monoclinic C10H4Sb2S2 (P21/c, monoclinic) / PBEsol+D3 / mean density of states in a window of roughly ±0.4 eV centred on EF 0.100 states/eV per atom
C4H4N6O5 (P21/c) / SevenNet-l3i5+D3(BJ) (machine-learned potential) / average volume per atom 9.6 Å^3/atom; vs observed: volume 9.84 Å³/atom (294 K, diffraction)
cubic barium manganese tungstate (Ba2MnWO6) (Fm-3m, cubic), under 10 GPa / hybrid DFT (HSE06) / maximum local spin moment 4.524 μ_B; vs observed: Ba2MnWO6 (Fm-3m): ordered moment 4.5 μB (for Mn, give or take 0.1, at 2 K, by neutron diffraction, on a powder)
monoclinic HfTaSnSe6 (Cm, monoclinic), under 3 GPa / HSE06+D3(BJ) / calculated band gap Eg 0.00 eV
CaAg2S2 (P-3m1), at 5 GPa / DFT (r2SCAN) / average volume per atom 19.4 Å^3/atom
trigonal IrCo4Ag3 (P3m1, trigonal) / TASK / mean density of states in a window of roughly ±0.2 eV centred on EF 0.655 states/eV per atom / electron spin polarization in an energy window around EF -55.27 % / maximum local spin moment 2.022 μ_B
monoclinic Ag2Sb2MnSe6 (C2/c, monoclinic) / DFT (PBEsol) / net magnetic moment μ 0.28 μ_B/atom
trigonal TaW2SnS8 (P3m1, trigonal), uniaxial strain ∥ [11-20]: +1% / r2SCAN+D3(BJ) / average volume per atom 19.5 Å^3/atom
tetragonal YInOS2 (P4/nmm, tetragonal) / DFT (PBEsol) / modulus of rigidity (Hill average) 38.92 GPa / Young's modulus E in the Hill approximation 101.2 GPa / elastic tensor component C11 150.9 GPa / elastic tensor component C12 55.42 GPa / elastic tensor component C13 51.56 GPa
HfMoSi (Pnma) / DFT (PBEsol) / mean density of states in a window of roughly ±0.4 eV centred on EF 0.451 states/eV per atom
FeGaO4 (P21/c) / hybrid DFT (HSE06) (remark: not the ground state) / net magnetic moment μ 0.50 μ_B/atom
monoclinic C8H18N4O6 (P21/c, monoclinic), under 1 GPa / DD-PBE0 / calculated lowest direct bandgap 7.250 eV